Simulation summary

Within DFT (r2SCAN), ordered Mg<sub>0.75</sub>Hg<sub>0.25</sub>S (P-43m, no. 215) (under 1 GPa) is found to have a length of lattice vector a of 5.689 Å, a density ρ of 3.624 g/cm³, an avg. NN distance r<sub>NN</sub> of 2.449 Å, a distance from mercury to the closest atom in its first coordination shell of 2.556 Å, a maximum first-shell bond length around mercury of 2.556 Å and a relative volume change of -1.588 %.

Within r2SCAN+D3(BJ), Sb2S3 (R-3m) is found to have a cell volume per atom of 24.2 Å^3/atom. As measured, Sb2S3 (Pnma) has a volume of 24.33 Å³/atom (225 K, diffraction).

SnPb<sub>2</sub>SiO<sub>8</sub> (Immm, no. 71) was studied in DFT (r2SCAN), where its calculated smallest valence-to-conduction band gap at the same k-point equals 0.422 eV.

Within BEEF-vdW, Zr<sub>4</sub>Au<sub>3</sub>In (P4/mmm, no. 123) is found to have a density of states within about 0.2 eV of the Fermi energy of 1.059 states/eV per atom.

AsGaO<sub>2</sub>S (P4mm, no. 99) was studied in DFT (PBEsol), where its calculated VBM–CBM gap equals 0.97 eV.

Ta<sub>4</sub>MoC<sub>4</sub> (I4/m, no. 87) was studied in hybrid DFT (HSE06), where its lowest zone-center optical phonon frequency (negative if imaginary) equals 143.7 1/cm.

tetragonal ZrO<sub>2</sub> was studied in DFT (PBEsol), where its lowest zone-center optical phonon frequency (negative if imaginary) equals 117.5 1/cm, its orientation-averaged phonon thermal conductivity at 300 K equals 5.485 W/m·K, its lattice thermal conductivity perpendicular to the c axis at 300 K equals 6.120 W/m·K, its c-axis κ<sub>lat</sub> at 300 K equals 4.215 W/m·K and its average lattice thermal conductivity of the isotopically pure crystal at 300 K equals 5.505 W/m·K. Experimentally, it has a thermal conductivity of 2.5 W/(m K) (tetragonal, ceramic, 293 K, Y2O3-stabilised (Y-TZP)), a thermal conductivity of 3 W/(m K) (tetragonal, ceramic, yttria-stabilised (Y-TZP)) and a thermal conductivity of 2.3 W/(m K) (TZP ceramic).

Within DFT (PBEsol), ZrTiCu (P4/nmm, no. 129) is found to have a basal-plane resistivity scaling figure of merit (ρ<sub>0λ</sub>) of 12.37 10⁻¹⁶ Ω m², a ρ<sub>0λ</sub> along c of 19.41 10⁻¹⁶ Ω m², a Hill-averaged Poisson ratio of 0.337, an isotropic aggregate V<sub>P</sub> of 5.264 km/s, an aggregate shear-wave velocity V<sub>S</sub> of 2.613 km/s and a Θ<sub>D</sub> (elastic) of 341.9 K.

Sc<sub>2</sub>CuAl (Amm2, no. 38) was studied in hybrid DFT (HSE06), where its density of states within about 0.2 eV of the Fermi energy equals 0.577 states/eV per atom and its average Fermi velocity equals 4.085 10⁵ m/s.

Within DFT (PBEsol), Hg<sub>3</sub>Mg<sub>3</sub>ZnSe<sub>7</sub> (R3, no. 146) is found to have an elastic stiffness coefficient c<sub>33</sub> of 81.59 GPa, an elastic stiffness coefficient c<sub>44</sub> of 13.69 GPa, an ω<sub>max</sub>(Γ) of the simulation cell of 281.0 1/cm, a formation energy referenced to the R3 phases of Hg<sub>3</sub>Zn<sub>4</sub>Se<sub>7</sub> and Hg<sub>3</sub>Mg<sub>4</sub>Se<sub>7</sub> of 1.651 meV per atom, a Hill-averaged Poisson ratio of 0.358 and an isotropic aggregate V<sub>P</sub> of 3.538 km/s.

MgCN<sub>2</sub> (R-3m, no. 166) ([11-20] axis strained by -2.4%, remaining dimensions unchanged) was studied in DFT (r2SCAN), where its strain energy per atom equals 3.649 meV per atom and its uniaxial stress (+ tensile, − compressive) equals -4.142 GPa.

SrGeNb<sub>2</sub>O<sub>8</sub> (C2/m, no. 12) (under biaxial strain of -3% in the (001) plane) was studied in PET-OMAD-S (machine-learned potential) (remark: without LO-TO splitting), where its top zone-centre optical mode equals 894 1/cm.

Within r2SCAN+SOC, MnIr<sub>2</sub>Al<sub>3</sub> (P4/mmm, no. 123) is found to have a magnetization M of 0.37 Bohr magnetons per atom.

ZnSbSe (Pmn2<sub>1</sub>, no. 31) was studied in DFT-LDA, where its cell volume per atom equals 22.2 Å^3/atom.

AuInSn (P42/mmc) was studied in DFT (r2SCAN), where its e-ph resistivity at 300 K (I ∥ ab) equals 12.99 μΩ·cm, its 300 K lattice-scattering resistivity along c equals 14.42 μΩ·cm, its electron-phonon coupling parameter equals 0.492 and its electron mean free path (EMFP) at 300 K equals 10.28 nm.

MgCdS2 (R3m) (at 1.5 GPa) was studied in PET-MAD-S 1.6+D3(BJ) (machine-learned potential), where its cell volume per atom equals 23.1 Å^3/atom.

Ag<sub>2</sub>B<sub>2</sub>SSe<sub>3</sub> (C2, no. 5) was studied in DFT (r2SCAN), where its calculated VBM–CBM gap equals 2.07 eV.

Ag<sub>2</sub>La<sub>2</sub>ON<sub>3</sub> (Pm, no. 6) was studied in DFT (r2SCAN), where its density of states within about 0.2 eV of the Fermi energy equals 0.415 states/eV per atom, its Hill shear modulus equals 47.91 GPa, its VRH-averaged elastic modulus E equals 122.5 GPa, its Hill-averaged Poisson ratio equals 0.278, its isotropic aggregate V<sub>P</sub> equals 4.538 km/s and its aggregate shear-wave velocity V<sub>S</sub> equals 2.515 km/s.

Within DFT-LDA, Hg2Al (Cmmm) is found to have a density of states within about 0.2 eV of the Fermi energy of 0.354 states/eV per atom.

Within PET-OMat-S+D3(BJ) (machine-learned potential), CaMgAsI (R-3m, no. 166) is found to have a formation energy from the elements of -1.32 eV/atom.

Within PET-OMat-S (machine-learned potential), MgCuPd<sub>2</sub> (P4/mmm, no. 123) is found to have a lowest zone-center optical phonon frequency (negative if imaginary) of 84.02 1/cm.

Within DFT-LDA, CsAuHgTe<sub>2</sub> (Cmme, no. 67) is found to have a cell volume per atom of 34.1 Å^3/atom.

PbGe<sub>5</sub>Si<sub>2</sub> (Pmm2, no. 25) was studied in DFT-LDA, where its density of states within about 0.4 eV of the Fermi energy equals 0.074 states/eV per atom.

Within PET-OMAD-S (machine-learned potential), Mg<sub>5</sub>Sc<sub>3</sub> (I4/mmm, no. 139) is found to have a lowest zone-center optical phonon frequency (negative if imaginary) of 115.3 1/cm.

Ag<sub>2</sub>CuPS<sub>4</sub> (I-4, no. 82) was studied in PET-OMAD-S (machine-learned potential), where its lowest zone-center optical phonon frequency (negative if imaginary) equals 30.64 1/cm.

Within MS-PBEl, Ta<sub>2</sub>Al<sub>3</sub> (C2/m, no. 12) is found to have a density of states within about 0.2 eV of the Fermi energy of 0.421 states/eV per atom.

Within DFT (PBEsol), LiNi<sub>2</sub>Si (Fm-3m, no. 225) is found to have a density of states within about 0.2 eV of the Fermi energy of 0.575 states/eV per atom, an average Fermi velocity of 5.127 10⁵ m/s, an unscreened plasma energy averaged over polarisation directions of 6.957 eV and an orientation-averaged ρλ product of 6.257 10⁻¹⁶ Ω m².

Within DFT (PBEsol), CsCl-type ZnMn is found to have a magnetization M of 1.39 Bohr magnetons per atom.

TiFeCoAl (F-43m, no. 216) was studied in DFT (r2SCAN), where its length of lattice vector a equals 5.761 Å, its density ρ equals 6.588 g/cm³ and its avg. NN distance r<sub>NN</sub> equals 2.495 Å. Experimentally, TiFeCoAl (F-43m) has a = 5.851 Å (Y structure, powder, 300 K, XRD Rietveld refinement).

Sr<sub>4</sub>B<sub>2</sub>O<sub>6</sub>BrCl (P3m1, no. 156) (at the lattice parameters of Ba<sub>4</sub>B<sub>2</sub>O<sub>6</sub>BrCl) was studied in optB88-vdW, where its calculated VBM–CBM gap equals 2.98 eV.

InSb<sub>2</sub>GaAlAs<sub>5</sub> (Cm, no. 8) was studied in DFT (r2SCAN) (remark: doubtful), where its average ε<sub>∞</sub> equals 17.84 and its direction-averaged n(0) equals 4.224.

Within DFT (r2SCAN), ScAgSe<sub>2</sub> (P-42<sub>1</sub>m, no. 113) is found to have a calculated smallest valence-to-conduction band gap at the same k-point of 0.812 eV.